Simulation summary

Within optB88-vdW, Ba2ScTaO6 [P4/mmm] is found to have a calculated band-gap energy of 1.1 eV. Measurements on Ba2ScTaO6 (Fm-3m) find a band gap of 4.66 eV (powder, diffuse reflectance).
Cr3Fe2O8 [R3m, No. 160] was studied in LDA+U, where its calculated band-gap energy equals 0.0 eV.
Within GGA-PBEsol, InBi2S4I [C2/m, No. 12] (+3% (001) biaxial strain) is found to have a calculated band-gap energy of 1.4 eV.
Within HSE, Mo2TaB2 [P4/mbm, No. 127] (+2.4% biaxial strain parallel to (001), zero out-of-plane strain) is found to have a calculated band-gap energy of 0.0 eV.
GeBiS [C2/m, No. 12] was studied in r²SCAN+rVV10, where its calculated band-gap energy equals 0.0 eV.
SrNiRuGe2 [I-4m2] was studied in GGA-PBEsol, where its calculated band-gap energy equals 0.0 eV.
Within r²SCAN+rVV10, Sn6AuCu3 [R-3m, No. 166] (fixed Pd3AuSn6 cell) is found to have a calculated band-gap energy of 0.0 eV.
Within HSE, Mg2Cd2SSe3 [P3m1, No. 156] is found to have a calculated band-gap energy of 2.3 eV.
CdCoRhTi [I-4m2, No. 119] (fixed TiRhCoIn cell) was studied in HISS, where its calculated band-gap energy equals 0.0 eV.
Within CAM-B3LYP, Ag2HgGeSSe3 [Cm] is found to have a calculated band-gap energy of 3.1 eV.
AlCuS2 [P63/mmc, No. 194] was studied in GGA-PBEsol, where its calculated band-gap energy equals 1.3 eV. As measured, AlCuS2 (chalcopyrite, I-42d) has a band gap of 3.5 eV (direct).
Within r²SCAN+rVV10, Ti2Nb2WRu3 [P4mm] (P4mm order with 33% unlike pairs) is found to have a calculated band-gap energy of 0.0 eV.
Within PBEsol0, ZrSrBaS4 [P21/m, No. 11] (fixed BaSrTiS4 cell) is found to have a calculated band-gap energy of 3.9 eV.
PbZr2C [P63/mmc, No. 194] was studied in BEEF-vdW, where its calculated band-gap energy equals 0.0 eV.
Within HSE, WCo [Pm-3m, No. 221] (fixed CoFe cell) is found to have a calculated band-gap energy of 0.0 eV.
ScInC3N6 [Cm] was studied in vdW-DF-cx, where its calculated band-gap energy equals 1.4 eV.
Cd3LiKO4 [Cm, No. 8] was studied in HSE, where its calculated band-gap energy equals 2.0 eV.
HfMo5 [Cmmm] (on the lattice of VMo5) was studied in r²SCAN+rVV10, where its calculated band-gap energy equals 0.0 eV.
RhPt2Fe [I-4m2, No. 119] was studied in vdW-DF-cx, where its calculated band-gap energy equals 0.0 eV.
Ni5RuMoTa [Pmm2, No. 25] was studied in r²SCAN, where its calculated band-gap energy equals 0.0 eV.
LaOs2In2B [P4/mmm] was studied in GGA-PBEsol, where its calculated band-gap energy equals 0.0 eV.
Sn3Pd2U [P6/mmm, No. 191] was studied in HSE (remark: not the ground state), where its calculated band-gap energy equals 0.0 eV.
PbS3 [P21/m] (at 3 GPa) was studied in HSE (remark: doubtful), where its calculated band-gap energy equals 0.2 eV.
Within HSE, Ba2PdTe [R-3m] is found to have a calculated band-gap energy of 1.1 eV.